Computed values

MoTi2 (#139) was studied in PET-OMat-S (machine-learned potential), where its enthalpy of formation equals -0.06 eV atom⁻¹. Within optB86b-vdW, SnInAg2Ba (#119) is found to have an enthalpy of formation of -0.34 eV atom⁻¹. RhIr3 (#123) was studied in HISS, where its density of states within about 0.2 eV of the Fermi energy equals 0.667 states/eV per atom and its mean magnitude of the group velocity on the Fermi surface equals 7.793 10⁵ m/s. Ti2GeN (#166) was studied in SevenNet-0 (machine-learned potential), where its K0 equals 159 GPa. Within optB88-vdW, RuZnAs (#189) is found to have a mean atomic volume of 15.4 Å^3/atom. AlInScN3 (#156) was studied in PET-MAD-S 1.6 (machine-learned potential), where its elastic constant C44 equals 123.6 GPa, its ν_VRH equals 0.244, its longitudinal sound velocity vl (polycrystalline) equals 8.185 km s⁻¹, its polycrystalline transverse sound velocity equals 4.765 km s⁻¹ and its Debye temperature (elastic) equals 714.4 K. HfMg5 (Cmmm) was studied in HSE06, where its K0 equals 48 GPa. Experimentally, AlN (P63mc) has a refractive index of 2.1. wurtzite aluminum nitride was studied in HSE06+BSE, where its n(589 nm) with excitonic effects equals 2.211. Within HSE06+D3(BJ), Y2S2BrI (#25) is found to have an effective mass of electrons of 0.64 m0. Sr7MgSi4 (P-43m) was studied in r2SCAN, where its effective mass of electrons equals 0.89 m0. Within r2SCAN, SrNbNO2 (I4cm) is found to have a mean atomic volume of 13.4 Å^3/atom. Within PET-MAD-S 1.6 (machine-learned potential), BaAs2 (#15) (remark: doubtful: it relaxed to a cell whose proportions differ from the given one's by over 8%) is found to have a polycrystalline shear modulus in the Voigt-Reuss-Hill approximation of 14.16 GPa, a Young's modulus (Voigt–Reuss–Hill average) of 37.75 GPa, a ν_VRH of 0.333, a longitudinal sound velocity vl (polycrystalline) of 3.209 km s⁻¹, a polycrystalline transverse sound velocity of 1.606 km s⁻¹ and a Debye temperature (elastic) of 174.7 K. AlInP2 (#122) (ε_biax = +3% in the (001) plane, all other strains zero) was studied in LDA, where its energy difference ΔE with respect to the unstrained lattice equals 20.82 meV/atom and its direction-averaged in-plane stress σip (positive for tension) equals 4.693 GPa. Within r2SCAN+rVV10, Pt5TiP (#123) (under +1.5% shear between [110] and [001]) is found to have a density of states within about 0.2 eV of the Fermi energy of 0.565 states/eV per atom, an energy difference ΔE with respect to the unstrained lattice of 0.663 meV/atom and a shear stress of 0.935 GPa. GaAgW (#129) was studied in PET-MAD-S 1.6 (machine-learned potential), where its K0 equals 132 GPa. Within PBEsol, Pt10TaHf (#12) is found to have a mean atomic volume of 15.4 Å^3/atom. Within PET-OMat-S (machine-learned potential), AlIn2PSb2 (#8) (P = 2 GPa) is found to have a mean atomic volume of 29.5 Å^3/atom. TlCs2Cl5 (#107) was studied in HSE06, where its computed band gap equals 3.41 eV. Within HSE06, AgNi5 (#123) (in the Pd5Ag lattice) (remark: doubtful: a control may not isolate what it is meant to, or may not be quite as described) is found to have a frequency of the lowest Γ-point optical mode (negative values denote imaginary frequencies) of -184.7 cm^-1. Within PET-OMAD-S (machine-learned potential), BiCa3BrCl2 (#123) (remark: without LO-TO splitting) is found to have a highest Γ-point phonon frequency of 258 cm^-1. Within r2SCAN, CaMgZn2Al2 (P-3m1) is found to have a volumetric mass density of 3.479 g cm⁻³, a mean NN distance of 2.726 angstrom, an a-axis length of 4.396 angstrom, a unit cell dimension c of 7.106 angstrom and a ⟨dNN⟩ (Ca site, 14-fold coordination) of 3.301 angstrom. Within r2SCAN+rVV10, PbMg2I6 (#12) is found to have a mh* (harmonic average over directions) of 0.897 m0. In3CuLa4 (#25) was studied in PBEsol, where its mean atomic volume equals 29.5 Å^3/atom. AlCuAgSc (#216) was studied in HSE06, where its density of states within about 0.2 eV of the Fermi energy equals 0.302 states/eV per atom, its mean magnitude of the group velocity on the Fermi surface equals 7.187 10⁵ m/s, its polycrystalline shear modulus in the Voigt-Reuss-Hill approximation equals 38.27 GPa, its Young's modulus (Voigt–Reuss–Hill average) equals 102.1 GPa, its elastic constant C11 equals 130.2 GPa and its elastic constant C12 equals 88.59 GPa. Al2PdNi3Mg2 (#107) was studied in HSE06, where its computed band gap equals 0.00 eV. Within r2SCAN, Co4Eu2AsP3 (#38) (remark: doubtful: it relaxed to a cell whose proportions differ from the given one's by over 8%) is found to have a K0 of 66 GPa. Experimentally, unstrained Ti (P63/mmc) has a volume of 17.64 Å³/atom (diffraction). Within r2SCAN, alpha-titanium (uniaxial strain ∥ [0001]: -2%) is found to have a mean atomic volume of 17.2 Å^3/atom. Within r2SCAN, SnCdCuAgSeS3 (#1) is found to have an enthalpy of formation of -0.48 eV atom⁻¹. In experiments on InPO4 (Cmcm), the band gap is 4.5 eV (orthorhombic). CrVO4-type InPO4 (Cmcm) was studied in PBE0, where its computed band gap equals 5.22 eV. CdMgSSe (#156) (P = 2 GPa) was studied in r2SCAN, where its a-axis length equals 4.140 angstrom, its unit cell dimension c equals 20.16 angstrom, its volumetric mass density equals 4.123 g cm⁻³, its mean NN distance equals 2.520 angstrom, its shortest Cd–neighbor distance in the first coordination shell equals 2.518 angstrom and its longest center-to-vertex distance in the Cd coordination polyhedron equals 2.593 angstrom. NbAg3S4 (#215) was studied in PET-OMat-S+D3(BJ) (machine-learned potential), where its longitudinal sound velocity vl (polycrystalline) equals 3.201 km s⁻¹, its polycrystalline transverse sound velocity equals 1.671 km s⁻¹ and its Debye temperature (elastic) equals 187.5 K. Within r2SCAN, Ga3Nb3Ti3Zr2Hf (#35) is found to have a mean atomic volume of 18.1 Å^3/atom.